First-principles data

PBE0 run on WZ indium phosphide finished: computed electronic band gap = 1.78 eV; vs observed: InP (P63mc): band gap = 1.42 eV (nanostructure, 300 K, photoluminescence)
DFT (LDA) run on ordered Sc₀.₅Al₁.₅BN₃ (P3m1, trigonal), pressurized to 16 GPa finished: computed electronic band gap = 2.42 eV
DFT-PBEsol run on Rb₂CuSbCl₆ (Fm-3m, cubic) finished: computed electronic band gap = 0.55 eV
LDA (VWN) run on NbAg (Pm-3m, cubic) finished: computed electronic band gap = 0.00 eV
HSE06@PBE run on LuGaO₃ (P6₃/mmc, hexagonal), -2.4% (11-20) biaxial strain, out-of-plane dimension fixed finished: computed electronic band gap = 4.53 eV
PBE0 run on ordered Mg₀.₅Cd₀.₅SnO₃ (Cm, monoclinic) finished: computed electronic band gap = 3.39 eV
DFT-PBEsol run on MnPd₂Al (I4/mmm, tetragonal) (remark: not the ground state) finished: computed electronic band gap = 0.00 eV
HSEsol run on rubidium zinc fluoride (Pm-3m, cubic), with the lattice vectors of RbCdF₃ finished: computed electronic band gap = 5.28 eV
mBJ run on ordered Cd₀.₅Mg₀.₅Te (P3m1, trigonal) finished: computed electronic band gap = 2.25 eV
HSE06@PBE run on Ag2PbP2O7 (P-1) finished: computed electronic band gap = 3.73 eV
DFT-PBEsol run on Cu2CoSnS4 (Fmm2), +2% uniaxial strain along [010] finished: computed electronic band gap = 0.00 eV
DFT (LDA) run on Mg2ZnO3 (I4/mmm), +3% shear strain between [001] and [110] finished: computed electronic band gap = 2.27 eV